Calculated properties

Q: What does PET-MAD-S 1.6+D3(BJ) (machine-learned potential) give for 4H-SiC in P63mc (-3% uniaxial strain along [0001])?
A: The volume is 10.0 Å³ per atom.
As measured, unstrained SiC (R3m) has a volume of 10.33 Å³/atom (diffraction).

Q: What does LDA give for SrTiO3 in R3m?
A: The volume is 11.5 Å³ per atom.
As measured, SrTiO3 (Pm-3m) has a volume of 11.91 Å³/atom (diffraction).

Task: estimate the PBE result for CaMgHfGe2 in Cmmm (-2% biaxial strain in the (001) plane).
Answer: volume 20.5 Å³ per atom

Task: estimate the PBEsol result for L12 CuAu3.
Answer: volume 15.9 Å³ per atom
Experiment gives it a volume of 17.07 Å³/atom (diffraction).

Q: What does rigid-ion Morse (force field) give for GeSi3O8 in C2/m?
A: The volume is 8.6 Å³ per atom.

Q: What does PBEsol give for CoTiF6 in Fm-3m (remark: not the ground state)?
A: The volume is 14.3 Å³ per atom.

Task: estimate the PET-OMat-S (machine-learned potential) result for Ta5Ge3 in I4/mcm (uniaxial strain ε = -0.5% along [110]).
Answer: volume 16.8 Å³ per atom

Task: estimate the PBE result for Li2AuGe in F-43m.
Answer: volume 15.2 Å³ per atom
Experiment gives it a volume of 14.68 Å³/atom (diffraction).

Task: estimate the PBEsol result for Hf2Ti2C3N in R-3m.
Answer: volume 10.9 Å³ per atom

Task: estimate the PBEsol result for hexagonal diamond Si.
Answer: volume 20.1 Å³ per atom
Measurements on Si (Fd-3m) find a volume of 20.02 Å³/atom (300 K, diffraction).

Q: What does PBEsol give for Mg2ZnO3 in P-3m1 (-2.4% biaxial strain in the (0001) plane)?
A: The volume is 9.1 Å³ per atom.

Task: estimate the PBE result for Fe3TlTe3 in P63/m (+0.8% uniaxial strain along [0001]).
Answer: volume 23.6 Å³ per atom
When unstrained Fe3TlTe3 (P63/m) is measured, the volume is 22.84 Å³/atom (diffraction).

Task: estimate the SevenNet-0+D3(BJ) (machine-learned potential) result for CaSrZr2O6 in Amm2.
Answer: volume 14.5 Å³ per atom

Q: What does PET-OMat-S (machine-learned potential) give for Mg10InPb in P-62m?
A: The volume is 23.5 Å³ per atom.

Task: estimate the SevenNet-l3i5 (machine-learned potential) result for alpha-cristobalite-like CO2 in P4_12_12.
Answer: volume 7.9 Å³ per atom
Measurements on CO2 (Pa-3) find a volume of 14.82 Å³/atom (150 K, diffraction).

Task: estimate the WC result for MgCd2HgTe4 in Cm (uniaxial strain ε = +1.2% along [001]).
Answer: volume 34.5 Å³ per atom